DFT results

At the HSE06 hybrid DFT level, CdSb2O6 (space group P4_2/mnm) shows a calculated Eg (direct) of 2.12 eV and a calculated band gap with SOC of 1.93 eV. In the lab, CdSb2O6 (P-31m) shows a band gap of 3.48 eV (powder, diffuse reflectance).